Simulation summary

2H-BaNiO3 (P63/mmc) was studied in DFT-PBEsol, where its calculated lowest direct band-gap energy E_dir equals 1.123 eV.

tetragonal CHN (I4mm) (at 1 GPa) was studied in M05-2X, where its calculated lowest direct band-gap energy E_dir equals 11.76 eV.

Within DFT-HSE06, orthorhombic calcium zirconate (Pnma) is found to have a calculated lowest direct band-gap energy E_dir of 5.684 eV.

Within r²SCANh, CdPb4SeTe4 (Imm2) is found to have a calculated lowest direct band-gap energy E_dir of 1.681 eV.

hexagonal As1 K1 Sn1 (P6_3mc) (+2% biaxial strain in the (10-10) plane, other dimensions held) was studied in SCAN, where its calculated lowest direct band-gap energy E_dir equals 0.521 eV.

Within DFT-HSE06, monoclinic Be2 Cd1 Sn1 Te4 (C2) is found to have a calculated lowest direct band-gap energy E_dir of 1.348 eV, a hole eff. mass (directional harmonic avg.) of 0.333 m₀ and an optical transition energy (median) of 3.581 eV.

Within DFT-HSE06, orthorhombic Ge2 Pb1 Si5 (Pmm2) is found to have a calculated lowest direct band-gap energy E_dir of 0.746 eV.

Within DD-r²SCANH, trigonal Al4 Ga4 Se7 Te1 (P3m1) (+1.5% biaxial strain in the (0001) plane) is found to have a calculated lowest direct band-gap energy E_dir of 2.081 eV.

Within WC, rhombohedral Bi1 O6 Sb1 Sc2 (R3) is found to have a calculated lowest direct band-gap energy E_dir of 2.694 eV.

Within vdW-DF3-opt1, monoclinic Br1 I2 Nb1 O1 (C2/m) is found to have a calculated lowest direct band-gap energy E_dir of 0.687 eV.

Within HSE06+D3(BJ), monoclinic Bi4 S9 Sb2 (Cm) is found to have a calculated lowest direct band-gap energy E_dir of 1.075 eV.

Experimentally, GaS (3-layer polytype, R-3m) has a band gap of 2.55 eV (film, room-temperature photoluminescence). rhombohedral gallium(II) sulfide (GaS) (R-3m) (-2% biaxial strain in the (10-10) plane) was studied in HSE06+D3, where its calculated lowest direct band-gap energy E_dir equals 2.730 eV, its hole eff. mass (directional harmonic avg.) equals 0.460 m₀, its strain energy Es equals 4.792 meV atom⁻¹ and its average in-plane normal stress (+ tensile, − compressive) equals -1.573 GPa.

Ag2CdSiS2Se2 (C2) (-0.8% biaxial strain in the (001) plane) was studied in DFT-HSE06, where its calculated lowest direct band-gap energy E_dir equals 1.885 eV and its optical transition energy (median) equals 6.539 eV.

monoclinic Br2 Cl2 H2 Li1 Rb1 (C2) was studied in DFT-HSE06, where its calculated lowest direct band-gap energy E_dir equals 5.652 eV and its hole eff. mass (directional harmonic avg.) equals 1.727 m₀.

monoclinic Cd8 S3 Se1 Te4 (C2) (on the lattice of Hg8SeS3Te4) was studied in PBEsol+D3(BJ), where its calculated lowest direct band-gap energy E_dir equals 0.521 eV.

Within DFT-HSE06, cubic Cl6 Fr2 Te1 (Fm-3m) (+1.6% biaxial strain in the (110) plane) is found to have a calculated lowest direct band-gap energy E_dir of 3.740 eV and an optical transition energy (median) of 8.958 eV.

trigonal As1 Ba1 O6 V1 (P312) was studied in vdW-DF, where its calculated lowest direct band-gap energy E_dir equals 1.502 eV.

Cd6S2SeTe3 (Cm) (+1% biaxial strain in the (001) plane) was studied in GW (G₀W₀@r²SCAN), where its calculated lowest direct band-gap energy E_dir equals 1.300 eV.

monoclinic arsenic trichloride (AsCl3) (P2_1/c) (at 8 GPa) was studied in HSE06+D3(BJ), where its calculated lowest direct band-gap energy E_dir equals 3.886 eV and its hole eff. mass (directional harmonic avg.) equals 1.962 m₀.

Within HSE06@PBE, alpha-cesium perrhenate is found to have a calculated lowest direct band-gap energy E_dir of 5.852 eV.

Within HSE06+D3(BJ), monoclinic Hf1 S8 Se2 Sn4 (C2/m) (+1.5% biaxial strain in the (001) plane) is found to have a calculated lowest direct band-gap energy E_dir of 1.852 eV.

Cs2CuIrCl6 (Fm-3m) was studied in TASK, where its calculated lowest direct band-gap energy E_dir equals 1.217 eV.

trigonal Al5 B2 N8 Y1 (P3m1) was studied in DFT-HSE06, where its calculated lowest direct band-gap energy E_dir equals 3.116 eV.

cubic Ba2 O6 Sr1 U1 (Fm-3m) was studied in DFT-r2SCAN, where its calculated lowest direct band-gap energy E_dir equals 2.519 eV.

Mg3HgTi4N8 (P1) was studied in DD-r²SCANH, where its calculated lowest direct band-gap energy E_dir equals 3.404 eV.

monoclinic Be2 P3 Sb1 Si2 (C2) (on the lattice of Be2Si2P3As) was studied in sX-LDA, where its calculated lowest direct band-gap energy E_dir equals 0.960 eV.

CSe2 (Cmce) was studied in SOGGA11, where its calculated lowest direct band-gap energy E_dir equals 2.426 eV.

Hg2Pb3SnS6 (P3m1) was studied in r²SCANh, where its calculated lowest direct band-gap energy E_dir equals 0.976 eV.

Within DFT-HSE06, hexagonal Ag1 Cs2 Cu1 Te2 (P-6m2) is found to have a calculated lowest direct band-gap energy E_dir of 1.314 eV and a hole eff. mass (directional harmonic avg.) of 0.238 m₀.

orthorhombic Mg1 Pb2 Te6 Zn3 (Pmm2) (on the lattice of MgCd2Zn3Te6) was studied in DD-r²SCANH, where its calculated lowest direct band-gap energy E_dir equals 1.582 eV.

When YN (Fm-3m) is measured, the smallest direct gap is 1.45 eV (powder, optical absorption edge). rock-salt YN (Fm-3m) was studied in DFT-HSE06, where its calculated lowest direct band-gap energy E_dir equals 1.564 eV.

Within DFT-HSE06, a sheet of SnMgSSe is found to have a calculated lowest direct band-gap energy E_dir of 2.424 eV.